Calculated properties

Calculations on Ca3O2Se in P-3m1 with SevenNet-0 (machine-learned potential) (remark: without LO-TO splitting) yield a highest phonon wavenumber at q = 0 (without LO–TO splitting) of 377 cm⁻¹.
With DFT-PBEsol, we obtain for TiPd2Ir in No. 225 (remark: without LO-TO splitting) a highest phonon wavenumber at q = 0 (without LO–TO splitting) of 135 cm⁻¹.
With SevenNet-l3i5 (machine-learned potential), we obtain for TiRu2Ag in Fm-3m (remark: without LO-TO splitting) a highest phonon wavenumber at q = 0 (without LO–TO splitting) of 222 cm⁻¹.
Calculations on TlAgI2 in No. 123 with DFT (LDA) (remark: without LO-TO splitting) yield a highest phonon wavenumber at q = 0 (without LO–TO splitting) of 115 cm⁻¹.
Calculations on InNaO in P-42m with DFT-PBEsol (remark: without LO-TO splitting) yield a highest phonon wavenumber at q = 0 (without LO–TO splitting) of 437 cm⁻¹.
With PBE+D3(BJ), we obtain for CuI in P4/nmm (+2% uniaxial strain along [110]) (remark: without LO-TO splitting) a highest phonon wavenumber at q = 0 (without LO–TO splitting) of 159 cm⁻¹. In the lab, unstrained CuI (F-43m) shows a highest zone-centre phonon of 133 cm⁻¹ (single crystal, 80 K, Raman).
With PET-OMat-S (machine-learned potential), we obtain for NiPdSi in No. 216 (remark: without LO-TO splitting) a highest phonon wavenumber at q = 0 (without LO–TO splitting) of 344 cm⁻¹.
Calculations on MnFePt3Ni3 in No. 99 with SevenNet-l3i5 (machine-learned potential) (remark: without LO-TO splitting) yield a highest phonon wavenumber at q = 0 (without LO–TO splitting) of 321 cm⁻¹.
With MACE-MPA-0 (machine-learned potential), we obtain for La2CuGa in No. 123 (remark: without LO-TO splitting) a highest phonon wavenumber at q = 0 (without LO–TO splitting) of 119 cm⁻¹.
Calculations on CuO (cupric oxide) in No. 186 with DFT-PBEsol (remark: without LO-TO splitting) yield a highest phonon wavenumber at q = 0 (without LO–TO splitting) of 512 cm⁻¹. As measured, CuO (monoclinic tenorite, C2/c) has a highest zone-centre phonon of 633.5 cm⁻¹ (powder, in situ Raman).
With EAM (force field), we obtain for Fe2CoNi5 in No. 123 (remark: without LO-TO splitting) a highest phonon wavenumber at q = 0 (without LO–TO splitting) of 311 cm⁻¹.
With DFT-r2SCAN, we obtain for InGa2P3 in No. 21 (remark: without LO-TO splitting) a highest phonon wavenumber at q = 0 (without LO–TO splitting) of 375 cm⁻¹.
Calculations on ordered Sn1.5Ge0.5Pb in No. 44 with PET-MAD-S 1.6 (machine-learned potential) (remark: without LO-TO splitting) yield a highest phonon wavenumber at q = 0 (without LO–TO splitting) of 203 cm⁻¹.
Calculations on V3NiSi4 in No. 146 with PET-OMat-S (machine-learned potential) (remark: without LO-TO splitting) yield a highest phonon wavenumber at q = 0 (without LO–TO splitting) of 442 cm⁻¹.
With PBE+D3, we obtain for NaI in Fm-3m (-4.5% uniaxial strain along [111], other dimensions held) (remark: without LO-TO splitting) a highest phonon wavenumber at q = 0 (without LO–TO splitting) of 141 cm⁻¹. Experiment gives NaI (Fm-3m) a highest zone-centre phonon of 115 cm⁻¹ (film, far-infrared transmission).
With DFT-PBEsol, we obtain for Rb2BaMgP2O8 in No. 164 (remark: without LO-TO splitting) a highest phonon wavenumber at q = 0 (without LO–TO splitting) of 1079 cm⁻¹.
With MACE-MPA-0 (machine-learned potential), we obtain for V3NbC4 in No. 123 (remark: without LO-TO splitting) a highest phonon wavenumber at q = 0 (without LO–TO splitting) of 657 cm⁻¹.
Calculations on Nb3CP2 in No. 155 with PET-OMat-S (machine-learned potential) (remark: without LO-TO splitting) yield a highest phonon wavenumber at q = 0 (without LO–TO splitting) of 398 cm⁻¹.
With DFT-PBEsol, we obtain for Sr2N (strontium subnitride) in No. 166 (remark: without LO-TO splitting) a highest phonon wavenumber at q = 0 (without LO–TO splitting) of 359 cm⁻¹.
With DFT-PBE, we obtain for Cr2Br5 in No. 15 (remark: without LO-TO splitting) a highest phonon wavenumber at q = 0 (without LO–TO splitting) of 251 cm⁻¹.
With PET-OMAD-S+D3(BJ) (machine-learned potential), we obtain for AgInCl4 in C2/m (remark: without LO-TO splitting) a highest phonon wavenumber at q = 0 (without LO–TO splitting) of 295 cm⁻¹.
With DFT-PBE, we obtain for InBaF3 in No. 221 (remark: without LO-TO splitting) a highest phonon wavenumber at q = 0 (without LO–TO splitting) of 192 cm⁻¹.
Calculations on SnZnO2 in No. 129 with DFT (LDA) (remark: without LO-TO splitting) yield a highest phonon wavenumber at q = 0 (without LO–TO splitting) of 555 cm⁻¹.
Calculations on LiYTa in No. 194 with PET-OMat-S (machine-learned potential) (remark: without LO-TO splitting) yield a highest phonon wavenumber at q = 0 (without LO–TO splitting) of 395 cm⁻¹.